Calculated properties

Task: estimate the r2SCAN result for Ag16Cu8RuO4(PO4)7 (P1).
Answer: maximum local magnetic moment 1.14 μB and saturation magnetization 0.04 T

Q: What does RPBE give for the (0001) surface plane of Hf2Se (P6_3/mmc)?
A: The adsorption energy of atomic hydrogen at the GGA-RPBE level is -1.00 eV, the adsorption energy of atomic sulfur at the GGA-RPBE level is -2.45 eV and the RPBE adsorption energy difference E_ads(H) − E_ads(S) is 1.46 eV.

Task: estimate the r2SCAN result for Ag3SF (R3).
Answer: mass per unit volume 6.45 g cm⁻³, energy above the convex hull of competing phases 27 meV/atom and cohesion energy 3.02 eV atom⁻¹

Task: estimate the r2SCAN+U+rVV10 result for the (102) surface plane of II-Ni4Nb2O9.
Answer: specific surface energy 1.6 J m⁻²

Task: estimate the r2SCAN+rVV10 result for LiBiF4 (I41/a).
Answer: shear modulus 26 GPa and Young modulus 71 GPa

Task: estimate the the study of a defect in HSE06 (with r2SCAN+rVV10's lattice and size correction) result for substitutional phosphorus on the selenium site in Mg4Se3S (R3m).
Answer: HSE06 donor ionization energy 2.87 eV, defect acceptor charge transition level (CTL) relative to E_V from the HSE06 hybrid functional 1.45 eV and HSE06 ionization energy of the deepest defect level, measured from the nearer band edge 1.45 eV

Task: estimate the HSE06+D3 result for CdZnSeS (R3m).
Answer: magnetic moment 0.0 μB/atom

Q: What does r2SCAN+rVV10 give for SrPt4As6 (C2/c)?
A: The B_0 is 132 GPa.

Task: estimate the a learned potential, on slabs that it relaxed and DFT didn't result for stannite Cu2ZnSiTe4 (I-42m).
Answer: average surface energy of the equilibrium crystal shape from slabs relaxed with a machine-learned potential rather than DFT 0.54 J m⁻², Wulff area fraction of the main facet family from slabs relaxed with a machine-learning potential but not with DFT 34 %, flatness of the equilibrium crystal shape from slabs relaxed with a machine-learning potential rather than DFT 1.2, elongation of the Wulff polyhedron based on surface slabs relaxed by a machine-learned force field instead of DFT 1 and equilibrium morphology sphericity (slabs optimised by ML potential, not by DFT) 0.951

Task: estimate the r2SCAN result for K2Sn2O3 (I2_13).
Answer: magnetic moment 0.0 μB/atom

Q: What does r2SCAN+U give for HgMnTeO6 (P312)?
A: The magnetic moment is 0.3 μB/atom.

Q: What does DD-r2SCANH with spin-orbit coupling give for Ag3PSe4 (Pmn2_1)?
A: The calculated E_gap is 1.5 eV.

Task: estimate the r2SCAN+U result for Ba7SrCr8F40 (P1).
Answer: calculated E_gap 4.0 eV

Task: estimate the r2SCAN result for the (001) surface plane of SrMg11Pt (C2/m).
Answer: specific surface energy 0.8 J m⁻²

Q: What does HSE06 give for Ba15Ti24SnO64 (Cm)?
A: The calculated band gap with SOC is 3.13 eV.

Q: What does r2SCAN give for interstitial O in Ti3Nb2B6 (Cmmm)?
A: The binding energy of a single interstitial O atom is 1.57 eV, the volume occupied by a single inserted O atom is 8.8 Å³ and the change in total magnetic moment of the cell on adding one O atom is 0.00 μB.

Q: What does r2SCAN+rVV10 give for chalcopyrite CdSiSb2?
A: The particle elongation (Gibbs–Wulff construction) is 1, the degree of flatness of the equilibrium particle shape is 1.02, the fraction of the Wulff shape covered by the predominant {hkl} family is 24 %, the average surface energy of the equilibrium crystal shape is 0.645 J m⁻², the formation energy E_f of 5 nm NPs is 0.188 eV atom⁻¹ and the sphericity of the Wulff shape is 0.97.

Q: What does r2SCAN give for TbH2Br (R-3m)?
A: The electron density-of-states effective mass is 2.65 m₀, the DOS effective mass m_d* for holes is 0.66 m₀, the minimum energy separation to the next conduction band for states near the CBM is 0.38 eV, the lightest principal electron mass is 0.72 m₀, the heaviest principal electron mass is 1.03 m₀ and the abs(E_c↑ − E_c↓) is 0.00 eV.

Task: estimate the r2SCAN result for the (20-21) surface plane of AuInO2 (P6_3/mmc) (remark: may be polar).
Answer: specific surface energy 1.1 J m⁻²

Task: estimate the r2SCAN result for HfPt4Zn3 (Pmma).
Answer: magnetic moment 0.0 μB/atom

Task: estimate the r2SCAN+D4 result for GeSi2As3 (C2/m).
Answer: mass per unit volume 4.20 g cm⁻³ and energy above the convex hull of competing phases -1 meV/atom

Task: estimate the r2SCAN result for the (101) surface of Ba24TiSi7O40 (I-4m2).
Answer: specific surface energy 1.0 J m⁻²

Q: What does r2SCAN give for TmLuOs (Pnma) (remark: 4f moments left out)?
A: The magnetic moment is 0.0 μB/atom.

Q: What does r2SCAN+U give for BiGa8V7O24 (P-3m1) (remark: the magnetic order is undecided)?
A: The magnetic moment is 0.3 μB/atom.

Task: estimate the HSE06 result for LaOS (Cmce).
Answer: calculated lowest direct bandgap 3.07 eV and calculated band gap with SOC 2.50 eV
Experimentally, it has an optical gap of 2.56 eV (the onset of absorption within the sulphur pairs, at an unstated temperature, by diffuse reflectance, on a powder).

Task: estimate the the RPA on parting layers (on PBEsol's orbitals, with r2SCAN+rVV10's spacing and relaxation) result for CdZrBr6 (P-31c).
Answer: exfoliation energy in the random phase approximation 10.6 meV/Å²

Task: estimate the r2SCAN result for the (010) surface of Cs8Hg7CrH8F48 (Cm).
Answer: specific surface energy 0.2 J m⁻²

Task: estimate the r2SCAN result for Rb2LiYF6 (Fm-3m).
Answer: B_0 44 GPa

Task: estimate the r2SCAN+rVV10 result for the (10-10) surface plane of wurtzite BeO.
Answer: EA (semi-local DFT) -0.92 eV and ionisation potential from a semi-local functional 7.62 eV
In the lab, BeO (P63mc) shows an electron affinity of 1.5 eV.

Task: estimate the r2SCAN result for the (11-20) surface of Sr2PdSn6 (P-3m1).
Answer: WF 3.6 eV

Q: What does r2SCAN give for the (51-1) surface plane of W15InB16 (C2)?
A: The specific surface energy is 2.1 J m⁻².

Task: estimate the r2SCAN+rVV10 result for TbCd2Sn (P4/mmm).
Answer: enthalpy of formation -0.5 eV atom⁻¹